1. Nd2Mo4O15 (P-1): HSE mean atomic volume 15.6 Å3/atom [experimental value: volume 15.33 Å³/atom (293 K, diffraction)]
2. orthorhombic RbCuBr2 (Cmcm, no. 63): r²SCAN+rVV10 mean atomic volume 29.2 Å3/atom
3. trigonal FeZrCl6 (P-31c, no. 163): r²SCAN+U+rVV10 mean atomic volume 25.0 Å3/atom [experimental value: volume 25.20 Å³/atom (diffraction)]
4. Bi2CuFeO6 (P21/c): r²SCANh mean atomic volume 11.6 Å3/atom
5. NaInTe2 (I4/mcm): HSE mean atomic volume 31.6 Å3/atom [experimental value: volume 31.53 Å³/atom (diffraction)]
6. hexagonal Ti2Cr3Si (P63/mmc, no. 194): r²SCAN mean atomic volume 13.2 Å3/atom
7. monoclinic Ag2RuF6 (C2/m, no. 12): r²SCAN mean atomic volume 14.7 Å3/atom
8. Cs4In2S5 (P-1): r²SCAN+rVV10 mean atomic volume 34.3 Å3/atom
9. Ga8O5(BO4)(BO3)3 (Cm): r²SCAN mean atomic volume 11.3 Å3/atom
10. monoclinic NaAuSe2 (P21/c, no. 14): r²SCAN mean atomic volume 24.2 Å3/atom [experimental value: volume 23.74 Å³/atom (diffraction)]
11. tetragonal Na2BaGeO4 (I-42m, no. 121): HSE mean atomic volume 14.8 Å3/atom
12. Ag3BiMg2O6 (R-3c): r²SCAN mean atomic volume 13.5 Å3/atom